DFT results

BEEF-vdW run on HfZr₂VN₄ in Pmmm, in the HfZr₂TiN₄ lattice finished: net moment = 0.00 μB per atom
DFT-LDA run on MnCd₃O₄ in Pmmm, in the MgCd₃O₄ lattice finished: net moment = 0.61 μB per atom
OFR2 run on TiRuNiAl in F4̄3m, in the TiFeNiAl lattice finished: net moment = 0.00 μB per atom
MS-B86bl run on Ti2GaAl in Fm-3m, on the lattice of Sc2GaAl finished: net moment = 0.44 μB per atom
optB86b-vdW+U run on Rb₂MnI₄ in I4/mmm finished: net moment = 0.00 μB per atom
LDA+SOC run on fct CoPt finished: net moment = 1.05 μB per atom [observed: net moment 1.2 μB/atom]
TM run on MnAu₅ in P6̄2m finished: net moment = 0.72 μB per atom
BEEF-vdW run on Sr₂CrNbO₆ in C2/m, uniaxial strain ε = +3% along [010] (remark: not the ground state) finished: net moment = 0.30 μB per atom
rVV10 run on ScV₃O₄Br₄ in Fmm2 finished: net moment = 0.50 μB per atom
DFT (r2SCAN) run on CrRh₂Sn in I4/mmm, uniaxial strain ε = -2% along [110] finished: net moment = 0.00 μB per atom
LDA+SOC run on CaReF₆ in R3̄m, in the SrReF₆ lattice finished: net moment = 0.35 μB per atom
WC run on TaCo2Al in Fm-3m, -0.75% uniaxial strain along [110] finished: net moment = 0.49 μB per atom [observed: unstrained TaCo2Al (L2_1, Fm-3m): saturation moment per atom 0.375 μB]
PBEsol+SOC run on BaRhAsO₆ in P312 finished: net moment = 0.22 μB per atom
hybrid DFT (HSE06) run on Ru₄NiPd₃Si₄ in I4̄2m finished: net moment = 0.45 μB per atom
TASK run on CrSnO2 in P63/mmc, +1.5% biaxial strain in the (11-20) plane, other dimensions held finished: net moment = 0.75 μB per atom
hybrid DFT (HSE06) run on Fe₃PdB₂ in Fmm2 finished: net moment = 1.39 μB per atom
SCAN run on Ni2PtCo in P4/mmm finished: net moment = 1.05 μB per atom
TPSS run on MnAu₂ in I4/mmm finished: net moment = 1.36 μB per atom [observed: saturation moment per atom 1.16 μB (tetragonal, in a saturating field, field-induced ferromagnetic state, extrapolated to infinite field and 0 K, magnetization)]
TASK run on SrCuF4 in I4/mcm finished: net moment = 0.17 μB per atom
hybrid DFT (HSE06) run on Cr3WSb8 in P422, -2.4% biaxial strain in the (110) plane finished: net moment = 0.88 μB per atom
SOGGA run on BeMn₃Se₄ in R3m, in the BeZn₃Se₄ lattice finished: net moment = 1.79 μB per atom
MS-PBEl run on L12 TiCo₃ in Pm3̄m (remark: doubtful) finished: net moment = 0.71 μB per atom
hybrid DFT (HSE06) run on Heusler FeCo₂Ge, uniaxial strain ε = -0.8% along [111] finished: net moment = 1.50 μB per atom [observed: unstrained FeCo2Ge (full-Heusler, Fm-3m): saturation moment per atom 1.385 μB]
DFT (PBEsol) run on dicobalt boride (Co₂B) in I4/mcm, biaxially strained by +1.6% in the (001) plane, cell otherwise fixed finished: net moment = 0.65 μB per atom [observed: unstrained Co2B (Al2Cu type, I4/mcm): saturation moment per atom 0.507 μB (bulk magnetic measurements)]